First-principles data

We ran HSE06@PBE on InS (indium(II) sulfide) (C2/m) and found that its theoretical direct gap Eg,dir is 2.110 eV. Experimentally, InS (β, orthorhombic) has a smallest direct gap of 2.58 eV.
When a 2D form of ordered PbS₀.₅Se₀.₅ is calculated with PBEsol, the wavenumber of the lowest-lying optical phonon at the Brillouin zone centre (negative if imaginary) is 12.39 cm⁻¹.
We ran MACE-MPA-0 (machine-learned potential) on ordered CaTe₀.₅Se₀.₅ (P4/nmm) and found that its formation energy from the elements is -1.8 eV atom⁻¹.
When cadmium zinc sulfide (CdZn₂S₃) (P3m1) ((0001) biaxial strain, ε∥ = +2.4%, ε⊥ = 0) is calculated with PBE, the mean nearest-neighbour distance is 2.412 Å, the shortest bond length from S to its first coordination sphere is 2.366 Å and the d_max from S to its first coordination shell is 2.582 Å.
When CsCl-type YIn (fixed MgY cell) is calculated with PBEsol+SOC, the mean density of states in a window of roughly ±0.2 eV centred on EF is 0.599 states/eV per atom and the average band velocity magnitude at EF is 4.523 10⁵ m/s.
When CuPt-ordered InP₀.₅As₀.₅ (R3m) is calculated with PBEsol, the volume per atom is 27 A^3/atom.
When ordered Hf₀.₅Ti₀.₅Br₂.₅Cl₁.₅ (P1) (+3% isotropic strain within the (001) plane) is calculated with PBE, the theoretical direct gap Eg,dir is 1.704 eV.
We ran AM05 on antifluorite dilithium sulfide (Fm3̄m) (+1% isotropic strain within the (001) plane) (remark: without LO-TO splitting) and found that its top zone-centre optical mode is 377 cm⁻¹. Experimentally, unstrained Li2S (Fm-3m) has a highest zone-centre phonon of 373 cm⁻¹ (powder, Raman spectroscopy).
When Sn₂GeSe₆ (P3̄1m) ((0001) biaxial strain, ε∥ = +2.4%, ε⊥ = 0) is calculated with LDA, the energy relative to the unstrained structure is 12.60 meV per atom and the avg. in-plane stress (+ = tension) is 3.330 GPa.
We ran r2SCAN on cadmium mercury sulfide (Cd₂HgS₃) (P3m1) and found that its electron band mass is 0.07 m0.
When indium gallium nitride (In₅GaN₆) (P31m) ([11̄00] axis strained uniaxially by +1%) is calculated with GFN1-xTB (tight binding), the volume per atom is 17 A^3/atom.
We ran LDA on the Ti-Ag-In compound Ti₂AgIn (P4mm) ([100] axis strained uniaxially by -1%) (remark: doubtful) and found that its d_max from Ti to its first coordination shell is 3.356 Å.
When the Co-Ag compound CoAg (P6₃/mmc) is calculated with LDA, the volume per atom is 13 A^3/atom.
We ran PBE on high-temperature clinoenstatite (magnesium metasilicate) ((010) biaxial strain, ε∥ = +1%, ε⊥ = 0) and found that its theoretical electronic band gap is 4.5 eV. Experiment gives unstrained MgSiO3 (enstatite, Pbca) a band gap of 8.8 eV (300 K, normal-incidence specular reflectance).
When MnY₂SbO₇ (Imma) is calculated with r2SCAN, the largest single-site spin moment (m_max) is 3.790 μ_B.
When Li₃SbNi₂O₆ (C2/m) (C2/m site ordering, fraction of unlike pairs = 67%) is calculated with SCAN, the magnetic moment per atom is 0.3 μ_B/atom.
When vanadium tantalum oxide (VTaO₄) (I4̄m2) ((110) biaxial strain, ε∥ = -3%, ε⊥ = 0) is calculated with PBE, the magnetic moment per atom is 0.3 μ_B/atom.
We ran PBEsol on ordered Sn₀.₂₅Ge₀.₅Si₀.₂₅O₂ (Cmm2) and found that its formation energy from the elements is -1.9 eV atom⁻¹.
We ran PBE on magnesium zinc telluride (MgZn₂Te₃) (P3m1) and found that its volume per atom is 31 A^3/atom.
When SnSi3 (P3m1) (+1.6% biaxial strain in the (0001) plane, other dimensions held) is calculated with GFN1-xTB (tight binding), the energy relative to the unstrained structure is 5.825 meV per atom and the avg. in-plane stress (+ = tension) is 2.366 GPa.
When the W-Co-Pt-Ni compound WCo₃PtNi₃ (P4̄m2) ([110] axis strained uniaxially by +2%) is calculated with r2SCAN, the volume per atom is 12 A^3/atom.
We ran PBEsol on the Pt-Cu-Al compound PtCu₂Al (C2/m) ([100] axis strained uniaxially by +1%) and found that its mean density of states in a window of roughly ±0.2 eV centred on EF is 0.300 states/eV per atom and its average band velocity magnitude at EF is 8.379 10⁵ m/s.
We ran PBEsol on HCoS₂ (Cmcm) and found that its mean density of states in a window of roughly ±0.2 eV centred on EF is 0.246 states/eV per atom.
We ran Stillinger-Weber (force field) on ordered Cd₀.₅Hg₀.₅Te (P3m1) ([112̄0] axis strained uniaxially by +1%) and found that its volume per atom is 34 A^3/atom.
We ran PBE on ordered In₀.₂Ga₀.₆Al₀.₂N (Cm) ([100] axis strained uniaxially by +3%) (remark: doubtful) and found that its hole effective mass (harmonic mean over directions) is 0.361 m0.
When SiO2 (P212121) is calculated with non-SCC DFTB (tight binding), the volume per atom is 14 A^3/atom. As measured, SiO2 (P212121) has a volume of 15.57 Å³/atom (diffraction).
We ran PBE on the Ag-Cu-Ni-Sn compound AgCu₃Ni₂Sn₂ (R3m) (external pressure of 5 GPa) and found that its lattice parameter a is 4.317 Å, its cell parameter along the c axis is 21.22 Å, its calculated density is 9.502 g/cm³, its mean nearest-neighbour distance is 2.582 Å, its shortest bond length from Sn to its first coordination sphere is 2.579 Å and its d_max from Sn to its first coordination shell is 3.184 Å.
We ran PBEsol on Y2InGaO6 (P-6m2) (+2% biaxial strain in the (0001) plane) and found that its hole effective mass (harmonic mean over directions) is 1.072 m0, its energy relative to the unstrained structure is 6.498 meV per atom and its avg. in-plane stress (+ = tension) is 3.954 GPa.
When MgB2H8 (P42nm) (+0.5% biaxial strain in the (100) plane) is calculated with MACE-MPA-0 (machine-learned potential), the volume per atom is 9 A^3/atom.
When a sheet of NbMoS4 (+1% biaxial strain in its plane) is calculated with MS2, the mean density of states in a window of roughly ±0.2 eV centred on EF is 0.416 states/eV per atom.
When Ga₂NP (Pm) is calculated with PBEsol, the theoretical electronic band gap is 0.0 eV.
When HfGe2SiO8 (Cmm2) is calculated with LDA, the formation energy from the elements is -2.6 eV atom⁻¹.